Ir<sub>3</sub>Rh (space group No. 139), neutral Rh-on-Ir antisite (site 1 of 2), 32-atom host supercell
functional: DFT (PBEsol)
average DOS within approximately ±0.4 eV of the Fermi level: 1.026 states/eV per atom

InGaAlAs<sub>3</sub>(100) slab (space group No. 44), 4.2 Å thin film
functional: HSE06 hybrid DFT
ionization energy: 5.6 eV

TaTe<sub>4</sub> (tantalum tetratelluride) (space group No. 124), (110) face, 13.8 Å thin film
functional: r2SCAN meta-GGA
remark: doubtful: it includes the strain energy of another functional's geometry
surface energy per unit area: 0.2 J/m²

YTaW<sub>4</sub> (space group No. 216), Nb substituting for Ta, substitution level 1/4
functional: revTPSS
remark: doubtful: it includes the strain energy of another functional's geometry
substitutional energy: 0.0 eV

ScVSi<sub>4</sub>(110) slab (space group No. 22), 4.1 Å thin film
functional: DFT (PBEsol)
mean nearest-neighbor separation: 2.507 Å
z<sub>max</sub> − z<sub>min</sub> of the slab's atomic positions: 2.681 Å
shortest nearest-neighbor distance: 2.365 Å

BaPbSn<sub>2</sub>O<sub>6</sub>(100) slab (space group No. 121), 5.8 Å thin film
functional: DFT (PBE)
surface energy per unit area: 0.7 J/m²

In<sub>2</sub>GaAlN<sub>4</sub> (space group No. 82), Cd substituting for Ga, substitution level 1/4
functional: DFT (PBEsol)
remark: doubtful
calculated largest energy gap near the Fermi level: 0.514 eV

CsCl-type CsI (space group Pm-3m), (110) surface, 9.6 Å film
functional: PBE0@PBE
calculated smallest valence-to-conduction band gap at the same k-point: 5.051 eV
experiment: bulk CsI (Pm-3m): band gap = 6.2 eV

TaWO<sub>4</sub> (space group No. 65), Cl substituting for O (next to 2 Ta and 1 W), substitution level 1/16
functional: DFT (PBEsol)
remark: doubtful: the cell isn't fully relaxed
substitutional energy: 4.3 eV

1T-PtSSe
functional: DFT (PBE)
remark: doubtful
average DOS within approximately ±0.2 eV of the Fermi level: 0.146 states/eV per atom

K<sub>4</sub>HfCS<sub>6</sub>(010) slab (space group No. 44), 5.7 Å thin film
functional: r2SCAN meta-GGA
electron affinity: 2.0 eV

TaNb<sub>2</sub>P<sub>3</sub> (space group No. 187), vanadium substituting for Nb, substitution level 1/8
functional: PET-OMat-S (machine-learned potential)
substitutional energy: 0.7 eV

IrCoAl2 (space group P4/mmm), (110) surface, 8.3 Å film
functional: MACE-MPA-0 (machine-learned potential)
surface energy per unit area: 2.0 J/m²

SrMgF<sub>4</sub> (strontium magnesium tetrafluoride) (space group No. 36), (010) face, 22.1 Å thin film
functional: DFT (PBE)
surface energy per unit area: 0.4 J/m²

Au<sub>6</sub>Ag (space group No. 12)
functional: PET-OMAD-S (machine-learned potential)
minimum optical phonon frequency ω<sub>min</sub> at the Γ point (imaginary modes negative): 57.63 1/cm

Hf<sub>2</sub>Ta<sub>3</sub>NbC<sub>6</sub> (space group No. 10), Mo substituting for Ta (site 1 of 2), substitution level 1/6
functional: r2SCAN meta-GGA
substitutional energy: 1.8 eV